At the DFT (PBE) level, TlAlH4 (P4/mmm) shows a volume of 12.4 Å³/atom.
At the DFT (PBEsol) level, B31 nickel monosilicide shows a volume of 11.8 Å³/atom. In experiments on it, the volume is 12.15 Å³/atom (diffraction).
According to PET-MAD-S 1.6 (machine-learned potential), NaLaZr2O6 (Imm2) has a volume of 13.5 Å³/atom.
According to PET-OMat-S (machine-learned potential), MnFeGa2 (#123) has a volume of 13.1 Å³/atom.
At the revPBE level, Ta3NbO10 (Pm) shows a volume of 14.2 Å³/atom.
According to DFT (PBE), GeC (Cm) has a volume of 12.8 Å³/atom.
At the DFT (PBEsol) level, SiGe2N4 (P21/m) (+1% biaxial strain in the (010) plane) shows a volume of 11.9 Å³/atom.
According to MACE-MPA-0+D3(BJ) (machine-learned potential), strontium hafnate (#127) has a volume of 13.7 Å³/atom.